DFT (r2SCAN) predicts that chalcopyrite AgTlSe2 ((100)-plane biaxial strain: -0.75%) has a lattice constant c of 12.18 Å, a density of 6.696 g/cm³, a mean distance to the nearest neighbour of 2.652 Å, a shortest distance from Se to its first shell of neighbours of 2.637 Å, a longest distance from Se to its first shell of neighbours of 2.693 Å and a strain normal to the (100) plane of 1.136 %.
DFT (r2SCAN) predicts that AlBNAs (space group #160) ((11-20)-plane biaxial strain: -2%) has a lattice constant c of 15.93 Å, a density of 4.389 g/cm³, a mean distance to the nearest neighbour of 1.773 Å, a shortest distance from Al to its first shell of neighbours of 1.921 Å, a longest distance from Al to its first shell of neighbours of 1.939 Å and a strain normal to the (11-20) plane of 0.755 %.
hybrid DFT (HSE06) predicts that scheelite-type CaMoO4 (space group I41/a) (+1% biaxial strain in the (110) plane) has a lattice constant c of 11.57 Å, a density of 4.168 g/cm³, a mean distance to the nearest neighbour of 1.881 Å, a shortest distance from O to its first shell of neighbours of 1.762 Å, a longest distance from O to its first shell of neighbours of 1.765 Å and a strain normal to the (110) plane of -0.724 %. Experiment gives unstrained CaMoO4 (I41/a) a density of 4.255 g/cm³ (single crystal, 298 K). Experiment gives unstrained CaMoO4 (scheelite, I41/a) a = 5.226, c = 11.43 Å (298 K, X-ray diffraction).
hybrid DFT (HSE06) gives RbCdCl3 (space group P63/mmc) (-0.75% biaxial strain in the (10-10) plane) a lattice constant c of 6.512 Å, a density of 3.376 g/cm³, a mean distance to the nearest neighbour of 2.832 Å, a shortest distance from Cl to its first shell of neighbours of 2.633 Å, a longest distance from Cl to its first shell of neighbours of 2.638 Å and a strain normal to the (10-10) plane of 0.465 %.
hybrid DFT (HSE06) predicts that NiPtF6 (space group #148) ((10-10)-plane biaxial strain: +1.5%) has a lattice constant c of 13.82 Å, a density of 5.969 g/cm³, a mean distance to the nearest neighbour of 1.944 Å, a shortest distance from Pt to its first shell of neighbours of 1.934 Å, a longest distance from Pt to its first shell of neighbours of 1.936 Å and a strain normal to the (10-10) plane of -1.102 %. Experimentally, unstrained NiPtF6 (LiSbF6 type, R-3) has a density of 6.35 g/cm³ (powder). Experimentally, unstrained NiPtF6 (R-3) has c = 13.756 Å (single crystal, X-ray diffraction).
hybrid DFT (HSE06) gives Li2CdSiSe4 (space group #82) (uniaxially strained by -1.6% along [100]) a lattice constant c of 11.20 Å, a density of 4.031 g/cm³, a mean distance to the nearest neighbour of 2.396 Å, a shortest distance from Si to its first shell of neighbours of 2.278 Å, a longest distance from Si to its first shell of neighbours of 2.279 Å and a mean transverse strain of 0.548 %.
hybrid DFT (HSE06) predicts that Rb2BiOF5 (space group #107) (remark: doubtful: two programs disagree under PBEsol) has a lattice constant c of 9.746 Å.
DFT (r2SCAN) gives TiMoCu (space group P4/nmm) (-0.75% biaxial strain in the (100) plane) a lattice constant c of 8.762 Å, a density of 8.004 g/cm³, a mean distance to the nearest neighbour of 2.617 Å, a shortest distance from Ti to its first shell of neighbours of 2.622 Å, a longest distance from Ti to its first shell of neighbours of 2.731 Å and a strain normal to the (100) plane of 0.598 %.